Q: What does DD-r2SCANH with spin-orbit coupling give for TaKF₆ (Fm-3m, no. 225)?
A: The calculated bandgap energy is 13.81 eV.

Task: estimate the r2SCAN meta-GGA result for PbMgRbCs (P4/nmm, no. 129).
Answer: net magnetic moment μ 0.00 μB/atom

Task: estimate the r2SCAN meta-GGA result for Fe2CoAs3 (Cmc21).
Answer: cell volume per atom 14.2 Å^3/atom

Q: What does PBE+U give for MnLa₂PoO₆ (Fm-3m, no. 225)?
A: The cell volume per atom is 15.0 Å^3/atom.

Task: estimate the r2SCAN+U result for RuMnLaO₆ (P312, no. 149).
Answer: calculated smallest direct band-gap energy E_g,dir 1.39 eV

Q: What does r2SCAN+U give for ScMnF₆ (C2/c, no. 15)?
A: The cell volume per atom is 18.7 Å^3/atom.

Task: estimate the DFT (PBE) result for Cu₂SrBaO₄ (I4/mmm, no. 139).
Answer: cell volume per atom 14.6 Å^3/atom

Task: estimate the r2SCANh result for MoLiKO₄ (P6₃, no. 173).
Answer: calculated smallest direct band-gap energy E_g,dir 5.92 eV, crystallographic density D_x 2.86 g cm⁻³ and formation energy ΔE_cp relative to the most competing phases 13 meV atom⁻¹

Q: What does r2SCAN meta-GGA give for O3-CoLiO₂?
A: The oxidative stability limit versus lithium is 3.52 V, the reduction potential vs. Li is 1.63 V, the first-step Li extraction capacity is 55 mAh/g and the gravimetric lithium storage capacity in the initial reduction step is 822 mAh/g.

Task: estimate the r2SCAN meta-GGA result for Mo₂Nb₂O₁₁ (Imm2, no. 44).
Answer: cell volume per atom 13.4 Å^3/atom

Q: What does r2SCAN meta-GGA give for Ru₂ZrP₂ (I4/mmm, no. 139)?
A: The crystallographic density D_x is 8.08 g cm⁻³, the cohesion energy is 5.94 eV per atom and the D(E_F) is 0.336 per eV per atom.

Task: estimate the r2SCAN meta-GGA result for CuTaS3 (Pnma).
Answer: formation enthalpy -0.88 eV per atom

Q: What does r2SCAN meta-GGA give for Ni₄CrV (Pmmm, no. 47)?
A: The cell volume per atom is 11.1 Å^3/atom.

Q: What does r2SCAN meta-GGA give for CrScCdO₄ (P-4m2, no. 115)?
A: The formation enthalpy is -2.61 eV per atom.

Q: What does r2SCAN meta-GGA give for Ba₂CdB₂O₆ (C2/m, no. 12)?
A: The crystallographic density D_x is 5.62 g cm⁻³, the formation energy ΔE_cp relative to the most competing phases is 8 meV atom⁻¹ and the cohesion energy is 5.83 eV per atom.

Task: estimate the r2SCAN+rVV10 result for TiCu₃CsS₄ (P2₁/m, no. 11).
Answer: formation enthalpy -0.99 eV per atom

Task: estimate the DFT (PBE) result for La4N2Se3 (C2/c).
Answer: calculated bandgap energy 1.65 eV

Q: What does DFT (PBE) give for K3TaTe4 (Cmc21)?
A: The calculated bandgap energy is 1.34 eV.

Task: estimate the r2SCAN meta-GGA result for OsLiO₂F₂ (P-42₁m, no. 113).
Answer: cell volume per atom 10.7 Å^3/atom

Q: What does r2SCAN+rVV10 give for AgTl₂SbSe₄ (C2/c, no. 15)?
A: The formation enthalpy is -0.30 eV per atom.

Task: estimate the r2SCAN+rVV10 result for Cu₂RbAs₄ (Cmce, no. 64).
Answer: calculated bandgap energy 0.00 eV

Task: estimate the DFT (PBE) result for YTl₂NaF₆ (Fm-3m, no. 225).
Answer: shear elastic modulus 15.5 GPa and E 40 GPa

Task: estimate the r2SCAN meta-GGA result for WSeBr (F-43m, no. 216).
Answer: net magnetic moment μ 0.00 μB/atom

Q: What does r2SCAN+rVV10 give for alpha-PbO (P4/nmm)?
A: The formation enthalpy is -1.27 eV per atom.
Experiment gives PbO (P4/nmm) a formation enthalpy of -219 kJ/mol (litharge, 298 K).

Q: What does r2SCAN+rVV10 give for CsPF₆ (Fm-3m, no. 225)?
A: The crystallographic density D_x is 2.40 g cm⁻³, the formation energy ΔE_cp relative to the most competing phases is 72 meV atom⁻¹ and the cohesion energy is 4.19 eV per atom.

Task: estimate the r2SCAN+rVV10 result for TlSbSe₂ (P-1, no. 2).
Answer: cell volume per atom 28.8 Å^3/atom
Measurements on TlSbSe2 (Cmmm) find a volume of 28.21 Å³/atom (diffraction).

Q: What does r2SCAN+D4 give for BiTeBr (P6₃mc, no. 186)?
A: The calculated bandgap energy is 1.47 eV.
In experiments on BiTeBr (CdI2 type, P3m1), the band gap is 0.6 eV (approximate value).

Task: estimate the r2SCAN+rVV10 result for Li₃SbS₄ (Pban, no. 50).
Answer: net magnetic moment μ 0.00 μB/atom

Q: What does r2SCAN meta-GGA give for Cr₂F₇ (Imma, no. 74)?
A: The energy separation between spin-up and spin-down conduction band minima is 0.00 eV.

Task: estimate the r2SCAN meta-GGA result for Cr2TaO6 (P42/mnm).
Answer: net magnetic moment μ 0.56 μB/atom

Q: What does r2SCAN+rVV10 give for Li2BaCdS3 (P63mc)?
A: The net magnetic moment μ is 0.00 μB/atom.

Task: estimate the r2SCAN+rVV10 result for AuTlS (Pnma, no. 62).
Answer: calculated bandgap energy 0.57 eV